Computed values

WC run on GaAlAsSb in P3m1 finished: calculated band gap = 0.00 eV
hybrid DFT (HSE06) run on rubidium sodium copper oxide (RbNa₂CuO₂) in I4mm, on the lattice of KNa2CuO2 finished: calculated band gap = 3.37 eV
DFT (LDA) run on Ge₃Si₂C in P3m1 finished: cell volume per atom = 17.8 Å³ per atom
MACE-MPA-0 (machine-learned potential) run on chromium molybdenum vanadium nitride (Cr₂MoVN₄) in P3m1 finished: wavenumber of the lowest-lying optical phonon at the Brillouin zone centre (negative if imaginary) = 123.0 cm-1
DFT-PBEsol run on Ag-Au-In compound AgAu₂In in P4/mmm (remark: doubtful: the cell and its end members may not have kept one structure) finished: formation energy referenced to the Pm-3m phases of Ag₃In and Au₃In = -41.23 meV atom⁻¹
rev-vdW-DF2 run on trititanium aluminide in Fmmm finished: cell volume per atom = 16.4 Å³ per atom; vs observed: Ti3Al (P63/mmc): volume 16.72 Å³/atom (300 K, diffraction)
MS-B86bl run on Ba-Pt-Zn-In compound BaPtZnIn in R3m finished: density of states N(E) averaged over approximately EF ± 0.2 eV = 0.468 states/eV per atom, Fermi-surface average of vF = 4.961 10⁵ m/s
r2SCAN+D4 run on stannite Cu2HgSiTe4 in I-42m finished: ΔEf = -0.14 eV/atom
DFT-PBEsol run on ScZnAg2 in P4mm finished: incompressibility = 99 GPa
SevenNet-l3i5 (machine-learned potential) run on Ti-Nb-Mo-Ru compound TiNbMoRu in F-43m finished: modulus of rigidity (Hill average) = 34.54 GPa, polycrystalline Young's modulus (Hill) = 98.18 GPa, elastic stiffness constant C11 = 260.6 GPa, elastic stiffness constant C12 = 181.8 GPa, elastic stiffness constant C44 = 31.61 GPa, Poisson's ratio (Hill) = 0.421
Stillinger-Weber (force field) run on ordered Cd₀.₈Zn₀.₂Se₀.₂Te₀.₈ in I-4m2, -1.5% biaxial strain in the (001) plane finished: wavenumber of the lowest-lying optical phonon at the Brillouin zone centre (negative if imaginary) = 40.60 cm-1
HSEsol+SOC run on La-In compound La₃In₂ in Immm, -3.6% biaxial strain in the (010) plane, other dimensions held finished: density of states N(E) averaged over approximately EF ± 0.2 eV = 0.549 states/eV per atom, ΔE vs. the undeformed cell = 28.65 meV atom⁻¹, average in-plane stress (σxx + σyy)/2 (tensile > 0) = -4.437 GPa